We ran PBEsol on CoPtNi2Si4 (space group Amm2) (Amm2 order with 60% unlike pairs) (remark: doubtful: it relaxed to a cell whose proportions differ from the given one's by over 8%) and found that its ΔEf is -0.4 eV per atom.
When Nb2Co4Si3 (space group P-3m1) is calculated with LDA, the ΔEf is -0.4 eV per atom.
We ran MACE-MPA-0 (machine-learned potential) on triclinic CuInS2 (space group P1) and found that its ΔEf is -0.5 eV per atom. Experiment gives CuInS2 (I-42d) a formation enthalpy of -221.7 kJ/mol.
When tetragonal Co5GePb (space group P4/mmm) is calculated with HSE06 (remark: doubtful: the cell isn't fully relaxed), the ΔEf is 0.2 eV per atom.